Computed values

Compound & Symmetry & Case & Theory & Remark & Result & expt. \\
\hline
tetragonal KMnP & P4/nmm, #129 & under an applied pressure of 4 GPa & PBE & not the ground state & volume per atom 19.1 Å³ per atom & KMnP (P4/nmm) at ambient pressure: volume = 23.36 Å³/atom (diffraction) \\
orthorhombic TaWN$_{2}$ & Imm2, #44 & - & PBEsol & - & D(E) averaged from about 0.2 eV below to about 0.2 eV above E$_{F}$ 0.351 states/eV per atom; average electron speed at the Fermi level 5.418 10⁵ m/s & - \\
hexagonal CsW$_{3}$O$_{9}$ & P6/mmm, #191 & -0.5% strain applied along the [0001] axis & SevenNet-l3i5 (machine-learned potential) & - & strain energy 0.552 meV/atom; uniaxial stress (tension positive) -2.410 GPa & - \\
HFeS2 & Cmcm & - & PBEsol & doubtful & D(E) averaged from about 0.2 eV below to about 0.2 eV above E$_{F}$ 0.742 states/eV per atom & - \\
WVS4 (tungsten vanadium sulfide) & #187 & - & SevenNet-0 (machine-learned potential) & doubtful: it includes the strain energy of another functional's geometry & ΔH$_{f}$ -0.84 eV atom⁻¹ & - \\
alpha-LiAlO2 & R-3m & +0.5% biaxial strain in the (11-20) plane & LDA & - & static relative permittivity 11.1 & - \\
hexagonal Y$_{2}$InGaS$_{6}$ & P$\bar{6}$m2, #187 & - & PBEsol & - & hole eff. mass (directional harmonic avg.) 0.611 m_e & - \\
hexagonal Pt$_{2}$Ge & P6$_{3}$/mmc, #194 & - & SCAN & - & D(E) averaged from about 0.2 eV below to about 0.2 eV above E$_{F}$ 0.438 states/eV per atom & - \\
rhombohedral ScGaAl$_{2}$O$_{6}$ & R3, #146 & - & PBEsol & - & computed band gap 4.68 eV & - \\
L21 MnNi$_{2}$Sn & - & +2% strain applied along the [110] axis & MACE-MPA-0 (machine-learned potential) & - & strain energy 1.790 meV/atom; uniaxial stress (tension positive) 2.194 GPa & - \\
orthorhombic TiVMn$_{2}$B$_{2}$ & Fmm2, #42 & - & PBEsol & - & ΔH$_{f}$ -0.51 eV atom⁻¹ & - \\
rhombohedral InGaSe$_{3}$ & R32, #155 & - & PBE & doubtful & D(E) averaged from about 0.2 eV below to about 0.2 eV above E$_{F}$ 0.026 states/eV per atom & - \\
rhombohedral Sc$_{2}$InAlN$_{4}$ & R$\bar{3}$m, #166 & 20% unlike-species pairs, R$\bar{3}$m ordering & PBEsol & - & energy relative to the R$\bar{3}$m ordering with 40% unlike pairs -13.86 meV/atom & - \\
GaBP2 & R3m & +1.6% biaxial strain in the (0001) plane, other dimensions held & PBE & - & wavenumber of the lowest-lying optical phonon at the Brillouin zone centre (negative if imaginary) 130.4 cm^-1 & - \\
orthorhombic VWMoSi$_{6}$ & Fmm2, #42 & - & PET-MAD-S 1.6 (machine-learned potential) & - & ΔH$_{f}$ -0.40 eV atom⁻¹ & - \\
Pb3Zr2O7 & I4/mmm & - & SevenNet-0 (machine-learned potential) & without LO-TO splitting & highest optical phonon frequency at Γ 681 cm^-1 & - \\
trigonal TaWMoAs$_{3}$ & P3m1, #156 & - & revTPSS & - & D(E) averaged from about 0.2 eV below to about 0.2 eV above E$_{F}$ 0.496 states/eV per atom & - \\
monoclinic NbGeSiO$_{6}$ & P2, #3 & - & r²SCAN & - & computed band gap 0.00 eV & - \\
InAuP2O6 & C2 & - & MACE-MPA-0+D3(BJ) (machine-learned potential) & - & ΔH$_{f}$ -1.55 eV atom⁻¹ & - \\
trigonal Cd$_{2}$Be$_{2}$S$_{3}$Te & P3m1, #156 & - & PBE & without LO-TO splitting & highest optical phonon frequency at Γ 597 cm^-1 & - \\
zircon (ZrSiO$_{4}$) & - & -3% strain applied along the [110] axis & r²SCAN & without LO-TO splitting & highest optical phonon frequency at Γ 1018 cm^-1 & unstrained ZrSiO4 (zircon, tetragonal, I41/amd): highest zone-centre phonon = 1008 cm⁻¹ (Raman spectroscopy) \\
orthorhombic Pt$_{4}$Pd$_{2}$GeSi$_{2}$ & Immm, #71 & +3% strain applied along the [010] axis & r²SCAN & - & D(E) averaged from about 0.2 eV below to about 0.2 eV above E$_{F}$ 0.320 states/eV per atom; strain energy 5.632 meV/atom; uniaxial stress (tension positive) 3.647 GPa & - \\
hexagonal LuNi$_{5}$ & P6/mmm, #191 & ε$_{biax}$ = +2.4% in the (11$\bar{2}$0) plane, all other strains zero & PBEsol & - & D(E) averaged from about 0.2 eV below to about 0.2 eV above E$_{F}$ 1.060 states/eV per atom; spin polarization near E$_{F}$ -28.68 %; highest spin moment of any atom 0.355 Bohr magnetons; strain energy 17.45 meV/atom; ⟨σ$_{∥}$⟩ (tension positive) 8.725 GPa & - \\
NbWAsP3 & Cm & at 8 GPa & PBEsol & - & D(E) averaged from about 0.2 eV below to about 0.2 eV above E$_{F}$ 0.373 states/eV per atom & - \\